First-principles data

ordered Al0.5Ga0.5N (P3m1, no. 156) by DFT (r2SCAN) (remark: without LO-TO splitting) -> highest-frequency Γ mode without LO–TO splitting 720 cm⁻¹
W2B (I4/mcm, no. 140), -3% biaxial strain parallel to (001), zero out-of-plane strain by SCAN -> density of electronic states g(E) within roughly 0.2 eV on either side of the Fermi level 0.473 states/eV per atom
spinel CuRh2S4 (Fd-3m, no. 227) by DFT-PBE (remark: doubtful) -> atomic volume 17.3 Å^3/atom; vs experiment: volume = 16.76 Å³/atom (diffraction)
CuZn5O6 (P3m1, no. 156) by MACE-MPA-0 (machine-learned potential) -> bulk modulus B0 129 GPa